Compound & Space group & Case & Method & Result & observed \\
\hline
tetragonal BaTiO3 & P4mm & -1.2% uniaxial strain along [110] & CHGNet 0.3.0 (machine-learned potential) & mean atomic volume 13.4 Å³ per atom & unstrained BaTiO3 (P4mm): volume 12.81 Å³/atom (298 K, diffraction) \\
PtSn$_{3}$S$_{7}$Te & R3m, No. 160 & - & LC-ωPBE & calculated lowest direct band-gap energy E$_{dir}$ 5.525 eV & - \\
Ga$_{2}$CuTe$_{4}$ & I$\bar{4}$2m, No. 121 & initialized in the I$\bar{4}$2m phase & GGA-PBEsol & elastic modulus C$_{33}$ 50.46 GPa; elastic modulus C$_{44}$ 22.60 GPa; ΔE relative to Fmm2 -0.71 meV atom⁻¹; Poisson's ratio ν$_{H}$ in the Hill approximation 0.309; polycrystalline longitudinal sound velocity 3.124 km s⁻¹; S-wave velocity of the polycrystalline material 1.642 km s⁻¹ & - \\
K2Cu2STe & Amm2 & - & GGA-PBEsol & ΔH$_{f}$ -0.60 eV atom⁻¹ & - \\